HISS+SOC predicts that ScInSe<sub>2</sub> (11-20) [R3m] (3.8 Å thick layer) has a theoretical smallest valence-to-conduction band gap at the same k-point of 2.928 eV.
hybrid DFT (HSE06) gives ordered In<sub>0.6</sub>Al<sub>0.4</sub>P (010) [Cm] (6.1 Å thick layer) a theoretical smallest valence-to-conduction band gap at the same k-point of 1.501 eV. Experimentally, In0.6Al0.4P (alloy, P63mc) has a band gap of 2.23 eV (nanostructure, 300 K, photoluminescence).
DFT (r2SCAN) predicts that ordered Hg<sub>0.2</sub>Zn<sub>0.8</sub>Te (100) [I-4m2] (6.5 Å thick layer) has a theoretical smallest valence-to-conduction band gap at the same k-point of 1.625 eV.
hybrid DFT (HSE06) predicts that a (100)-oriented film of InAlO<sub>3</sub> (ca. 10 Å thick, in the ordered crystal's own setting, outermost O sites occupied by Se) has a theoretical smallest valence-to-conduction band gap at the same k-point of 2.051 eV.
HSEsol gives an atomically thin sheet of Bi<sub>4</sub>Sb<sub>2</sub>Se<sub>4</sub>Te<sub>5</sub> [Cm] (1 ML) a theoretical smallest valence-to-conduction band gap at the same k-point of 1.393 eV.
hybrid DFT (HSE06) gives the (001) surface of TiSnS4 [P21/c] (9.1 Å film) a theoretical smallest valence-to-conduction band gap at the same k-point of 1.052 eV.
HSEsol gives CsVO<sub>3</sub> (010) [Pbcm] (12.1 Å thick layer) a theoretical smallest valence-to-conduction band gap at the same k-point of 4.543 eV.
DFT (r2SCAN) gives the (001) surface of Pb2O3 [P21/c] (7.2 Å film) a theoretical smallest valence-to-conduction band gap at the same k-point of 1.321 eV.